Formula & Symmetry & measured & Functional & V/N [Å³/atom] \\
\hline
LiC2HO4·H2O & P1 & - & r2SCAN+rVV10 & 9 \\
ZrTe3 & P2_1/m & volume 28.95 Å³/atom (293 K, diffraction) & r2SCAN+rVV10 & 30 \\
BaCuCoF6 & C2 & - & r2SCAN+U & 16 \\
NbMnBa2O6 & I4/mmm & - & r2SCAN+U & 13 \\
PdSO4 & C2/c & - & r²SCAN & 14 \\
Cu2UO2(PO4)2 & C2/m & - & r²SCAN & 13 \\
Cu3DyPb2Sr2O8 & P4/mmm & - & r²SCAN & 14 \\
Sr2RhF8 & C2/m & - & r²SCAN & 15 \\
Nb2Mg2O7 & P-1 & - & r²SCAN & 13 \\
DyH6P3O6 & C2/m & - & r2SCAN+rVV10 & 12 \\
MgCN2 & P6_3/mmc & - & r²SCAN & 11 \\
orthorhombic perovskite ZrCaS3 & - & - & r²SCAN & 22 \\
MnMgBi2O6 & R3 & - & r2SCAN+U & 12 \\
BaHBr & P4/nmm & volume 25.79 Å³/atom (diffraction) & r2SCAN+rVV10 & 25 \\
RhFe3Zn2O8 & R-3m & - & r2SCAN+U & 11 \\
Ga2Mg2Se5 & P-3m1 & - & r2SCAN+rVV10 & 23 \\
SrMoB2O6 & R-3 & - & r2SCAN+U & 12 \\
FeCsO2 & Fd-3m & - & r2SCAN+U & 19 \\
CdCuAgGeSe4 & I-4 & - & r2SCAN+rVV10 & 24 \\
Er4Ba3O9 & R32 & Er4Ba3O9 (R3): volume 16.76 Å³/atom (diffraction) & r²SCAN & 17 \\
NH4ZnBP2O8 & P-1 & - & r²SCAN & 10 \\
TlSbP2S6 & P2_1 & - & r2SCAN+rVV10 & 24 \\
TlC4O2F2 & P-1 & volume 13.59 Å³/atom (293 K, diffraction) & r²SCAN & 14 \\
Be2SeS & P-4m2 & - & r²SCAN & 16 \\